Simulation summary

* Br6PdTe2 (P-1, no. 2), 2 GPa: HSE06+D3(BJ) theoretical smallest direct gap 2.074 eV, hole mass (harmonic mean over directions) 0.809 m_e
* Ba3CaO6Sr2 (C2, no. 5): DD-RSH-CAM theoretical smallest direct gap 5.238 eV
* C2H8ClNOGe (P-1, no. 2), 3 GPa: rev-vdW-DF2 theoretical smallest direct gap 4.084 eV
* H4O2SSeSn2 (Pc, no. 7): r²SCAN+rVV10 theoretical smallest direct gap 2.740 eV
* PtS2 (R-3m, no. 166), 6 GPa: DFT (LDA) theoretical smallest direct gap 0.771 eV
* In3Al2Sb3As2 (Cm): PBE0 theoretical smallest direct gap 1.382 eV
* Rb3SeTe3V (R3m, no. 160): DD-PBE0 theoretical smallest direct gap 1.792 eV
* In5AlP4As2 (P3m1): DFT-HSE06 theoretical smallest direct gap 1.030 eV, hole mass (harmonic mean over directions) 0.192 m_e
* Ag2S3SeSiSr (P1, no. 1): HSE12 theoretical smallest direct gap 2.275 eV, hole mass (harmonic mean over directions) 0.386 m_e
* ClF6K (R-3m, no. 166), ε_biax = +1.6% in the (11-20) plane, all other strains zero: DSH theoretical smallest direct gap 7.211 eV
* 9R perovskite BaO3Si, (0001) plane strained biaxially by -0.75%: DFT-HSE06 theoretical smallest direct gap 5.878 eV, hole mass (harmonic mean over directions) 1.923 m_e, energy relative to the unstrained cell 1.751 meV/atom, mean in-plane stress, positive in tension -2.818 GPa
* CdCu4S8Sn2Zn (C2, no. 5), (001) plane strained biaxially by -2%: HSEsol theoretical smallest direct gap 1.300 eV
* MgO3Si (P21/c, no. 14), (100) plane strained biaxially by +2%: DD-PBE0 theoretical smallest direct gap 8.441 eV; vs experiment: unstrained MgO3Si (enstatite, Pbca): band gap 8.8 eV (300 K, normal-incidence specular reflectance)
* AsBCl5GeH3Si (P21/m, no. 11), 1 GPa: DD-PBE0 theoretical smallest direct gap 4.909 eV
* Ga2Te5 (Cmc21): r²SCANh theoretical smallest direct gap 1.458 eV; vs experiment: Ga2Te5 (I4/m): smallest direct gap 1.36 eV (film, optical absorption corrected for scattering)
* CdN2Zr (I41/amd, no. 141), [001] axis strained uniaxially by +0.5%: DFT-r2SCAN theoretical smallest direct gap 1.963 eV
* Al2Hg3Se6 (R3, no. 146): PBEsol0 theoretical smallest direct gap 1.975 eV
* Ag3KO6Rb2 (C2/m, no. 12): DSH theoretical smallest direct gap 3.687 eV
* Ga3In5Se4Te4 (P3m1, no. 156), (0001) plane strained biaxially by -1.5%: PBEsol+D3(BJ) (remark: doubtful: the gap is so narrow that the bands may be crossed or inverted) theoretical smallest direct gap 0.133 eV
* COTe (R3m, no. 160), 1 GPa: HISS theoretical smallest direct gap 4.081 eV, hole mass (harmonic mean over directions) 1.212 m_e
* C10H8Br2F2N2Pt (P-1, no. 2), 0.5 GPa: DD-RSH-CAM theoretical smallest direct gap 5.211 eV
* AlPb2NbO6 (Amm2): WC theoretical smallest direct gap 1.483 eV
* C4H3Cl2NS (P21/c, no. 14), 3 GPa: rVV10 theoretical smallest direct gap 2.663 eV
* C2H6Zn (P21/c, no. 14): GW (G0W0 from r²SCAN) theoretical smallest direct gap 6.968 eV